Calculated properties

hexagonal RbPb<sub>2</sub>PBr<sub>2</sub> [P-6m2, hexagonal], +2% biaxial strain in the (0001) plane; PBE; lattice constant a: 4.387 Å; lattice constant c: 12.39 Å; density: 5.554 g/cm³; mean distance to the nearest neighbour: 3.214 Å; shortest distance from Br to its first shell of neighbours: 3.391 Å; longest distance from Br to its first shell of neighbours: 3.402 Å
hexagonal TaWS<sub>4</sub> [P-6m2, hexagonal], +2% biaxial strain in the (0001) plane, other dimensions held; rev-vdW-DF2; theoretical band gap: 0.00 eV
CrMoO6 [Pmm2], on the lattice of WMoO6; PBE (remark: doubtful); mean distance to the nearest neighbour: 1.768 Å; mean distance from the Cr site to its 5 nearest neighbours: 1.826 Å
galena (PbS) [Fm-3m]; PBEsol; volume: 25.6 Å³ per atom [experiment: volume 25.98 Å³/atom (200 K, diffraction)]
trigonal Ba<sub>3</sub>ZrTi<sub>2</sub>O<sub>9</sub> [P-3m1, trigonal]; r2SCAN+rVV10 (remark: doubtful: it includes the strain energy of another functional's geometry); energy of formation: -3.55 eV per atom
rhombohedral Mg<sub>2</sub>PI [R3m, rhombohedral]; PBE+D3(BJ) (remark: doubtful); mean electronic relative permittivity: 5.735; long-wavelength refractive index (mean over directions): 2.395
cubic TiMoSi [F-43m, cubic]; LAK; density of states within about 0.2 eV of the Fermi level: 0.824 states/eV per atom; mean Fermi velocity: 2.060 10⁵ m/s
tetragonal Fe<sub>2</sub>PtCo [I4/mmm, tetragonal]; PBEsol; volume: 12.1 Å³ per atom
wurtzite lithium chloride, -0.8% uniaxial strain along [0001]; RPBE; volume: 22.6 Å³ per atom [experiment: unstrained LiCl (Fm-3m): volume 17.00 Å³/atom (diffraction)]
rhombohedral bismuth scandate [R3c, rhombohedral]; PBEsol; theoretical smallest direct gap: 3.161 eV
rhombohedral ErHf<sub>4</sub>Mn<sub>5</sub>Sn<sub>5</sub> [R3m, rhombohedral]; PBE; energy of formation: 0.04 eV per atom
orthorhombic Pt<sub>3</sub>Ni<sub>3</sub>Al<sub>2</sub> [Pmmm, orthorhombic], +2.4% biaxial strain in the (001) plane; PBE; volume: 13.5 Å³ per atom
orthorhombic PbAs<sub>2</sub>S<sub>4</sub> [Pnma, orthorhombic]; PBE; volume: 23.5 Å³ per atom [experiment: volume 23.16 Å³/atom (diffraction)]
hexagonal Cs<sub>2</sub>Zn<sub>3</sub>N<sub>2</sub>S [P6/mmm, hexagonal]; AM05 (remark: without LO-TO splitting); top optical phonon: 837 cm⁻¹
trigonal PbGeCO [P3m1, trigonal]; r²SCAN; energy of formation: 0.41 eV per atom
cubic hafnium silicate [F-43m, cubic]; PET-MAD-S 1.6 (machine-learned potential) (remark: without LO-TO splitting); top optical phonon: 1065 cm⁻¹ [experiment: HfSiO4 (I41/amd): highest zone-centre phonon 1022 cm⁻¹ (powder, Raman spectroscopy)]